First-principles data

Within HSE06@PBE, tetragonal AlInGa6As8 (space group I-42m) (uniaxial strain ∥ [100]: +1%, transverse dimensions constant) is found to have a theoretical bandgap of 1.3 eV.

monoclinic In2GaAlO6 (space group Cm) was studied in PBE+D3(BJ), where its theoretical bandgap equals 1.8 eV.

trigonal AuAg3In4 (space group P3m1) (under uniaxial strain of +1.6% in the [0001] direction) was studied in GGA-PBEsol, where its theoretical bandgap equals 0.0 eV.

A sheet of WMoSe4 was studied in GFN1-xTB (tight binding), where its theoretical bandgap equals 1.6 eV.

rhombohedral ScBN2 (space group R3m) was studied in mBJ, where its theoretical bandgap equals 3.6 eV.

Within vdW-DF-C09, rhombohedral MgSiN2 (magnesium silicon nitride) (space group R3m) is found to have a theoretical bandgap of 1.4 eV. In the lab, MgSiN2 (wurtzite-type superstructure, orthorhombic, Pna21) shows a band gap of 5.6 eV (powder, X-ray absorption and emission spectroscopy).

Within r²SCAN, trigonal TaNb2N3 (space group P-3m1) (under 10 GPa) is found to have a theoretical bandgap of 0.0 eV.

Within PBE0@PBE, WMoS2Se2 (space group Cm) (-0.5% biaxial strain in the (100) plane) is found to have a theoretical bandgap of 1.9 eV. In the lab, WMoS2Se2 (alloy, P63/mmc) shows an optical gap of 1.74 eV (nanostructure, UV-Vis absorbance).

Within HSEsol, alpha-cristobalite silicon dioxide (space group P41212) (biaxial ε∥ = +1.2%, (001) plane) is found to have a theoretical bandgap of 7.3 eV. Experiment gives unstrained SiO2 (phase not stated) a band gap of 9.0 eV (indirect).

monoclinic Cu2BiSbS4 (space group P21/m) (under uniaxial strain of -1.2% in the [010] direction) was studied in GGA-PBE, where its theoretical bandgap equals 0.5 eV.

Within HSE06@PBE, monoclinic In2GaAlN4 (space group Cm) is found to have a theoretical bandgap of 1.7 eV.

orthorhombic Rb2Cu2Ti2PN3 (space group Fmm2) was studied in r2SCAN0, where its theoretical bandgap equals 2.2 eV.

cubic perovskite CsCaCl3 (space group Pm-3m) (+3% biaxial strain in the (110) plane) was studied in GGA-PBEsol, where its theoretical bandgap equals 5.1 eV.

tetragonal In2PAs (space group P-4m2) (under uniaxial strain of +2.25% in the [001] direction) was studied in LDA, where its theoretical bandgap equals 0.0 eV.

Within GGA-PBEsol, GaS (space group P-6m2) is found to have a theoretical bandgap of 1.5 eV. Experimentally, GaS (P63/mmc) has a band gap of 2.53 eV.

hexagonal B2NAs (space group P-6m2) was studied in r2SCAN+rVV10, where its theoretical bandgap equals 0.5 eV.